Benchmark for NaBa3IrO6 (R-3c)

Lattice constant c: expt.: 11.905 Å (K4CdCl6 type) | calculated: r²SCAN 11.87 Å
Volume: expt.: 16.02 Å³/atom (diffraction) | calculated: r²SCAN 16.06 Å³/atom
Lattice constant a: expt.: 10.128 Å (K4CdCl6 type); 10.128 Å (single crystal, single-crystal X-ray diffraction) | calculated: r²SCAN 10.15 Å